Calculated properties

At the PBEsol on HSE06 bands + spin-orbit coupling level, B3 ZnO (-2% uniaxial deformation along [001]) shows an electron mobility averaged over all directions at 300 K of 305.7 cm²/(V s), a μn (∥ stress, 300 K) of 307.1 cm²/(V s) and an electron mobility μe at 300 K averaged over directions normal to the stress axis of 305.0 cm²/(V s). Measurements on unstrained ZnO (adamantine, P63mc) find an electron mobility of 200 cm²/(V s) (300 K, Hall mobility).

At the DFT-PBEsol level, AlB2-type YB2 in P6/mmm (-1% uniaxial strain along [11-20]) shows a DOS near EF (about ±0.2 eV) of 0.335 states/eV per atom, an average vF of 5.987 10⁵ m/s, a directionally averaged bare plasma frequency of 5.286 eV, a ρ0λ averaged over transport directions of 11.16 10⁻¹⁶ Ω m², a strain energy Es of 1.349 meV atom⁻¹ and a uniaxial stress σ (positive in tension) of -3.696 GPa.

According to DFT (r2SCAN), chalcopyrite-type LiPN2 (+2% [100] uniaxial strain, lateral dimensions fixed) has a strain energy Es of 3.093 meV atom⁻¹ and a uniaxial stress σ (positive in tension) of 5.588 GPa.

According to DFT-PBEsol, tetragonal Al1 B2 N3 in I-4m2 ((001)-plane biaxial strain: -0.8%) has a polycrystalline transverse sound velocity of 8.001 km s⁻¹ and a Debye temperature ΘD from the average sound velocity of 1364 K.

According to DFT (LDA), trigonal NiCuAl intermetallic in P3m1 has a lowest Γ-point phonon frequency excluding acoustic modes (imaginary reported as negative) of 113.5 cm^-1.

At the GFN1-xTB (tight binding) level, cubic BP (-0.5% uniaxial deformation along [110]) shows a volume per atom of 11.9 Å³ per atom. Experiment gives unstrained BP (F-43m) a volume of 11.68 Å³/atom (diffraction).

According to PW91, cubic zirconium platinum germanide (ZrPtGe) in F-43m has a volume per atom of 20.0 Å³ per atom. In the lab, ZrPtGe (Pnma) shows a volume of 16.91 Å³/atom (295 K, diffraction).

At the DFT-PBEsol level, L12 AuPd3 in Pm-3m shows a c44 of 82.90 GPa, an isotropic Poisson ratio (VRH) of 0.373, a polycrystalline P-wave velocity of 4.373 km s⁻¹, a polycrystalline transverse sound velocity of 1.968 km s⁻¹ and a Debye temperature ΘD from the average sound velocity of 267.3 K.

According to DFT-PBEsol, In2AlN3 in P3m1 (on the lattice of Ga2AlN3) has an electron effective mass of 0.14 m_0.

According to SevenNet-l3i5 (machine-learned potential), tetragonal iridium oxide (IrO2) in P42/mnm has an E_f of -0.78 eV/atom. In the lab, IrO2 (P42/mnm) shows a formation enthalpy of -242.7 kJ/mol (298.15 K).

According to DFT (r2SCAN), cubic Li3Bi has a volume per atom of 18.6 Å³ per atom.

According to DFT (r2SCAN), hexagonal PtCu intermetallic in P-6m2 has a room-temperature resistivity of 4.3 uOhm cm.